Simulation summary

Task: estimate the HSE06+D3 result for marokite (CaMn<sub>2</sub>O<sub>4</sub>).
Answer: atomic volume 10.6 Å³/atom
Experimentally, it has a volume of 10.91 Å³/atom (300 K, diffraction).

Q: What does DFT-HSE06 give for LB4 (#110)?
A: The ΔH<sub>f</sub> is -2.53 eV atom⁻¹.
In experiments on it, the formation enthalpy is -804 kcal/mol, or -2.68 eV/atom (298 K).

Q: What does revPBE give for epsilon-FeSi (P213)?
A: The total magnetic moment per atom is 0.00 μ_B/atom.
When FeSi (phase not stated) is measured, the saturation moment per atom is 0.1 μB (5 K, disordered alloy, per Fe atom, magnetisation measurements).

Q: What does r2SCAN0 give for dimanganese silicate (#62)?
A: The C<sub>33</sub> is 270 GPa, the C<sub>44</sub> is 58.4 GPa and the C<sub>66</sub> is 47.3 GPa.

Q: What does DFT-r2SCAN give for tetragonal CsAuBr3 perovskite?
A: The atomic volume is 35.0 Å³/atom.

Task: estimate the MS2 result for matlockite-type lead bromide fluoride.
Answer: isotropic shear modulus 16.2 GPa, E<sub>iso</sub> 42.4 GPa, Poisson's ratio of a randomly oriented polycrystal 0.310, C<sub>11</sub> 76.0 GPa, C<sub>12</sub> 40.9 GPa and C<sub>13</sub> 32.2 GPa

Task: estimate the rev-vdW-DF2 result for C14 Laves phase NbFe<sub>2</sub>.
Answer: atomic volume 12.6 Å³/atom

Task: estimate the optB86b-vdW result for Na3As-type trisodium antimonide.
Answer: atomic volume 29.1 Å³/atom
Experiment gives Na3Sb (P63/mmc) a volume of 29.48 Å³/atom (diffraction).